compound; space group; system; theory; result; experiment
In6P3AsSb2; P3m1; -; r2SCAN; lowest zone-center optical phonon frequency (negative if imaginary) 26.26 cm-1; -
Mg6S2Te3Se; P1; -; LDA; calculated direct band gap 2.246 eV; -
RbCl2F; P4/mmm; +0.5% uniaxial strain along [100]; PET-MAD-S 1.6 (machine-learned potential); lowest zone-center optical phonon frequency (negative if imaginary) 64.74 cm-1; -
4H-tin disulfide; -; at 4.5 GPa; rev-vdW-DF2; calculated VBM–CBM gap 0.56 eV; SnS2 (4-layer polytype, P63mc) at ambient pressure: band gap = 2.22 eV (optical absorption)
SrCaTe2; P4/mmm; -; HSE06; calculated VBM–CBM gap 2.42 eV; -
hexagonal Pd2Ge; -; +3% biaxial strain in the (0001) plane; AM05; mean density of states in a window of roughly ±0.2 eV centred on EF 0.251 states/eV per atom; -
Pd2NiIn4; R-3m; -; HSE06; calculated VBM–CBM gap 0.00 eV; -
ZrTiCo2Cu2In2; P-4m2; -0.8% biaxial strain in the (110) plane; HSE06; atomic volume 14.9 Å^3/atom; -
LaLuCu2O2Se2; P4mm; -2% biaxial strain in the (100) plane; r2SCAN+D4; ε(0) 18.4; -
TiVCo2As2; P-4m2; -; PBEsol; atomic volume 13.9 Å^3/atom; -
orthorhombic cadmium diphosphide; -; -; r2SCAN; calculated VBM–CBM gap 1.63 eV; CdP2 (phase not stated): band gap = 2.02 eV
CaZnPtGe2; I-4m2; -; PBEsol; "lowest zone-center optical phonon frequency (negative if imaginary) 25.98 cm-1; ρph(300 K) in the ab plane 32.62 micro-ohm cm; phonon-limited resistivity along the c axis at 300 K 27.49 micro-ohm cm; e-ph coupling constant 0.602; electron mean free path λ (300 K) 5.325 nm"; -
Ti2WAl3; P2/m; -; WC; mean density of states in a window of roughly ±0.4 eV centred on EF 0.620 states/eV per atom; -
LaZrC; Pmmn; -; SG4; ΔEf -0.43 eV/atom; -
strontium iodide; P-62m; -; DD-RSH-CAM+SOC; calculated VBM–CBM gap 4.57 eV; -
Fr2KInH2F4; I4/mmm; -; HSE06; incompressibility 27 GPa; -